First-principles data

C3H6N8O in P2_1/c, at 1 gigapascals; r²SCAN+rVV10; computed band gap Eg 3.34 eV
PbPtO3 in Cmcm; QSGW; computed band gap Eg 1.89 eV
Pb3In2O6 in I4/mmm; HSE06; computed band gap Eg 2.23 eV
Li2SiF6 in P321, with the lattice vectors of Li2GeF6; GW (G₀W₀@r²SCAN); computed band gap Eg 13.05 eV
HfZrV2Se2Te6 in Pm; HSE06; computed band gap Eg 0.00 eV
Sb2Si3S9 in P63/m, -2% biaxial strain in the (0001) plane; HSE06+D3(BJ); computed band gap Eg 2.84 eV
IrIn4 in Im-3m; PBEsol; computed band gap Eg 0.00 eV
C15 HfW2 in Fd-3m, with the lattice vectors of TaW2; r²SCAN-L; computed band gap Eg 0.00 eV
MgGeN2 in R-3m, -0.5% uniaxial strain along [1-100]; HSE06; computed band gap Eg 3.85 eV; vs measured: MgGeN2 (Pna21): band gap 4.28 eV (film, optical transmittance)
rock-salt ZnO in Fm-3m, -1% uniaxial strain along [111]; PBEsol; computed band gap Eg 0.88 eV; vs measured: unstrained ZnO (wurtzite, P63mc): band gap 3.37 eV
La2FeAlO6 in C2/m; r²SCAN0; computed band gap Eg 5.02 eV
Cs2Ca2H2Cl3F in Fmmm; r²SCAN; computed band gap Eg 3.83 eV
YSc2InN in P4/mmm, +3% (100) biaxial strain; LDA; computed band gap Eg 0.00 eV
Ba3ZnSe4 in R-3c, +1.6% uniaxial strain along [0001]; PBEsol; computed band gap Eg 1.63 eV
LuGa2Al4P7 in Imm2, at 0.5 gigapascals; vdW-DF; computed band gap Eg 1.05 eV
Kr in P63/mmc; DD-r²SCANH; computed band gap Eg 12.11 eV; vs measured: Kr (solid, Fm-3m): band gap 11.7 eV
TiRhCoPb in R3m; r²SCAN; computed band gap Eg 0.22 eV
Ta12RhAuSb2 in Pmm2, +0.8% (001) biaxial strain; MS-B86bl; computed band gap Eg 0.00 eV
B-Ta2O5, +2.25% uniaxial strain parallel to [100]; GW (G₀W₀@r²SCAN); computed band gap Eg 4.48 eV; vs measured: unstrained Ta2O5 (phase not stated): band gap 4.2 eV (300 K)
C4H10Br2CuN10 in P-1, at 8 GPa; r²SCAN+rVV10; computed band gap Eg 1.08 eV
CrPt5 in Pm; HSEsol; computed band gap Eg 0.00 eV
MnAl6 in Cmcm, -1.6% uniaxial strain parallel to [010]; HSE06; computed band gap Eg 0.00 eV; vs measured: unstrained MnAl6 (Cmcm): band gap 0 eV (metallic, no gap)
In3Ga2P4As in I-4m2, at 6 gigapascals; B1WC; computed band gap Eg 1.81 eV
Hf3ZrSe3Te5 in P3m1, at 1 gigapascals; HSE06+D3(BJ); computed band gap Eg 0.00 eV